GaInNSb (P4/mmm)
functional: LDA
lowest optical phonon at the zone centre (negative if imaginary): -337.2 cm⁻¹

BaSrF4 (P4/nmm)
functional: WC
remark: doubtful
hole mass (harmonic mean over directions): 3.500 m_e

PdIn (P-6m2)
functional: PBEsol
density of states within about 0.2 eV of the Fermi level: 0.424 states/eV per atom
mean Fermi velocity: 7.637 10⁵ m/s

MoVSSe3 (P3m1), +2% biaxial strain in the (0001) plane
functional: PBE+D3(BJ)
strain normal to the (0001) plane: -1.029 %

rock-salt LaAs
functional: PBEsol
remark: without LO-TO splitting
top optical phonon: 130 cm⁻¹

MoO2 (I4_1/amd)
functional: LDA
remark: doubtful: it includes the strain energy of another functional's geometry
energy of formation: -2.00 eV per atom
measured: MoO2 (P21/c): formation enthalpy = -588.2 kJ/mol, or -2.032 eV/atom

Ta5MoC3N3 (P3m1), -2% axial strain in the [11-20] direction
functional: LDA
theoretical band gap: 0.00 eV

Cu2CdSn (P-6m2)
functional: PBEsol
volume: 17.9 Å³ per atom

HfWC2 (P4/mmm), using the HfTaC2 cell parameters
functional: PBEsol
mean distance to the nearest neighbour: 2.251 Å
mean distance from the W site to its 6 nearest neighbours: 2.258 Å

PdNiSn2 (Pmn21)
functional: PBE
density of states within about 0.2 eV of the Fermi level: 0.273 states/eV per atom

GaAl (Cmmm)
functional: PBEsol
density of states within about 0.2 eV of the Fermi level: 0.387 states/eV per atom

CdSnO2 (P2_1/m), P = 2 GPa
functional: optB88-vdW
mean electron mass: 0.40 electron masses

TiHfCN (R3m), +3.6% uniaxial strain along [1-100]
functional: PBE
lattice constant a: 3.237 Å
lattice constant c: 15.29 Å
density: 9.258 g/cm³
mean distance to the nearest neighbour: 2.208 Å
shortest distance from Ti to its first shell of neighbours: 2.183 Å
longest distance from Ti to its first shell of neighbours: 2.294 Å

TiSiO4 (P2), +3% isotropic strain within the (010) plane
functional: MACE-MPA-0 (machine-learned potential)
energy relative to the unstrained cell: 6.455 meV/atom
mean in-plane stress, positive in tension: 2.262 GPa

AgCuIn (I4mm), +1% axial strain in the [001] direction
functional: SCAN
density of states within about 0.2 eV of the Fermi level: 0.235 states/eV per atom
mean Fermi velocity: 12.66 10⁵ m/s

ZnAl2S4 (I-4)
functional: SevenNet-l3i5 (machine-learned potential)
volume: 21.3 Å³ per atom
measured: ZnAl2S4 (Fd-3m): volume = 17.88 Å³/atom (diffraction)

Sn3S5Se (Cm), +2.25% shear deformation between [100] and [010]
functional: PET-OMat-S+D3(BJ) (machine-learned potential)
energy relative to the unstrained cell: 0.620 meV/atom
shear stress: 0.370 GPa

Ag2TaNbO6 (R-3)
functional: HSE06@PBE
theoretical band gap: 3.54 eV

19H-SiC, -0.5% isotropic strain within the (10-10) plane
functional: SevenNet-0 (machine-learned potential)
volume: 10.4 Å³ per atom
measured: unstrained SiC (P3m1): volume = 10.34 Å³/atom (diffraction)

VFe (Cmmm), using the MoFe cell parameters
functional: PBE
density of states within about 0.4 eV of the Fermi level: 1.044 states/eV per atom
largest spin moment on one atom: 2.180 μB
measured: unstrained VFe (CsCl type, ordered, Pm-3m): ordered moment = 1.14 μB (for Fe, approximate, derived from sublattice moments of 80% ordered sample)

Ti2Rh3Co3 (P-4m2)
functional: CHGNet 0.3.0 (machine-learned potential)
volume: 13.2 Å³ per atom

RbHg2BO3F2 (R32)
functional: PBE
theoretical band gap: 0.96 eV

Hg2STe (P3m1), -1% axial strain in the [0001] direction
functional: Stillinger-Weber (force field)
remark: without LO-TO splitting
top optical phonon: 329 cm⁻¹

In2GaAs3 (I-4m2)
functional: LDA
remark: without LO-TO splitting
top optical phonon: 247 cm⁻¹